1. Rh2Sm (space group Fd-3m): r2SCAN formation energy per atom -0.75 eV per atom [observed: formation enthalpy = -197 kJ/mol (by direct synthesis calorimetry)]
2. PtNiCa2 (space group Pm-3m): r2SCAN highest magnetic moment on any atom 0.62 μB, saturation magnetization 0.04 T, magnitude of the spin polarisation P at the Fermi energy 43 %, energy change from FM to the most stable non-FM ordering 1 meV per magnetic atom
3. Cs2Li3InO4 (space group Ibam): r2SCAN magnetic moment 0.00 μB per atom
4. NdMg2Ni (space group Cmcm): r2SCAN formation energy per atom -0.10 eV per atom
5. Si: silicon with 2 B and 1 F added, and 1 Si removed, in charge state −1, structure 7853f9: PBEsol total energy change from the initial state -0.46 eV
6. CH3 on Si(111) at +1% strain: LDA reaction energy for surface grafting 0.278 eV per site, depth of the valence band maximum below the vacuum level 3.83 eV
7. In2Th3Po3 (space group P4/mmm): r2SCAN density ρ 9.41 g/cc, energy of cohesion 4.37 eV per atom, total density of states (TDOS) at EF 0.549 per eV per atom
8. type-B CoSi2 on silicon doped at 3 × 10²⁰ cm⁻³ with aluminum occupying 2/3 of the sites in plane 1: PBEsol W_sep 3.14 J m⁻², EF depth into the slab bands 0.00 eV